compound; space group; case; method; remark; result; lab value
Hg2BiBr; P3m1; -; PET-OMAD-S (machine-learned potential); -; ΔE_f -0.12 eV/atom; -
ordered Sn0.4375Ge0.125Si0.4375; P3m1; 3 GPa; r2SCAN meta-GGA; -; DOS within ~0.4 eV of E_F 0.133 states/eV per atom; -
wurtzite CdS; P63mc; -; DFT (PBEsol); without LO-TO splitting; top zone-centre optical mode 298 cm⁻¹; CdS (F-43m): highest zone-centre phonon = 246 cm⁻¹ (film, 4.1 nm, 100 K, in situ resonant Raman)
MnCo3PbGa3; R3; -1% biaxial strain in the (0001) plane; PET-OMat-S (machine-learned potential); doubtful: it relaxed to a cell whose proportions differ from the given one's by over 8%; "strain energy 1.101 meV per atom; mean in-plane stress (negative in compression) -1.024 GPa"; -
Ta2WMoP4; Pmm2; -; WC; -; DOS within ~0.2 eV of E_F 0.446 states/eV per atom; -
ZrAlPb2; Pmma; -; DFT-LDA; -; DOS within ~0.4 eV of E_F 0.624 states/eV per atom; -
simple cubic Ge; -; -; DFT (PBE); -; V/N 19.9 Å^3/atom; Ge (Fd-3m): volume = 22.64 Å³/atom (298 K, diffraction)
GeSi4C7; P-6; -; PBE+D3(BJ); -; lowest zone-center optical phonon frequency (negative if imaginary) -91.34 cm⁻¹; -
WNbS4; P-3m1; -; PBE+D3(BJ); -; "ρ_calc 6.216 g/cm³; average nearest-neighbor distance 2.436 Å; a 3.226 Å; lattice parameter c 24.00 Å; mean distance d_avg of the 6 nearest atoms from the Nb site 2.450 Å"; -
MgSn3O4; P4mm; -; r2SCAN meta-GGA; -; theoretical E_g 1.48 eV; -
SiO2; Ima2; uniaxially strained by -0.75% along [100]; DFT (PBEsol); -; V/N 18.2 Å^3/atom; unstrained SiO2 (P3221): volume = 12.56 Å³/atom (diffraction)
FeCo2Ni; C2/m; uniaxially strained by +3% along [010]; EAM (force field); -; V/N 11.2 Å^3/atom; -
HfTaSiGe; Pmn21; -; DFT (PBE); -; DOS within ~0.2 eV of E_F 0.528 states/eV per atom; -
Sc5GaN6; P4/mmm; -; DFT (PBEsol); without LO-TO splitting; top zone-centre optical mode 683 cm⁻¹; -
HfTaC2; P-4m2; +2% equibiaxial strain in (100), other strain components zero; DFT (PBEsol); -; "average nearest-neighbor distance 2.120 Å; smallest first-neighbour distance of tantalum 2.094 Å; distance from tantalum to the furthest atom in its first coordination sphere 2.105 Å"; -
Hg2SeS; P-4m2; -3.6% biaxial strain in the (100) plane; Stillinger-Weber (force field); without LO-TO splitting; top zone-centre optical mode 348 cm⁻¹; -
cubic perovskite BaTiO3; -; +2% strain along [111], no Poisson relaxation; r2SCANh; -; theoretical minimum vertical band gap 2.863 eV; unstrained BaTiO3 (Pm-3m): band gap = 3.41 eV (thermal gap from high-temperature equilibrium conductivity (above 600 C), conductivity minimum vs PO2)
GaAl2NSb2; Imm2; -; PET-OMAD-S (machine-learned potential); -; bulk modulus B_0 69 GPa; -
InAlPAs; Pmm2; -; r2SCAN meta-GGA; -; V/N 24.2 Å^3/atom; -
Fe3Co5; Pmm2; uniaxially strained by -0.75% along [001]; DFT (PBE); -; "DOS within ~0.2 eV of E_F 0.875 states/eV per atom; spin polarization ratio near the Fermi energy -64.76 %; largest atomic spin magnetic moment 2.743 Bohr magnetons; strain energy 0.584 meV per atom; σ (uniaxial, tension positive) -1.944 GPa"; -
ordered GaSe0.5S0.5; -; two-dimensional (2D) nanosheet; DFT (PBEsol); -; "average nearest-neighbor distance 2.408 Å; thickness excluding van der Waals radii 4.728 Å; a 3.671 Å; mean distance d_avg of the 4 nearest atoms from the Ga site 2.417 Å"; -
Hf2ZrTi2S10; -; two-dimensional (2D) nanosheet, in-plane uniaxial ε = +1%, ⊥ shortest lattice translation; revPBE; -; E_vac − E_CBM 5.39 eV; -
MgCdSe2; P3m1; -; DFT-LDA; -; V/N 26.9 Å^3/atom; -
MgH2; Imma; starting space group Imma; LAK; -; relative energy (rutile phase = 0) 96.44 meV per atom; -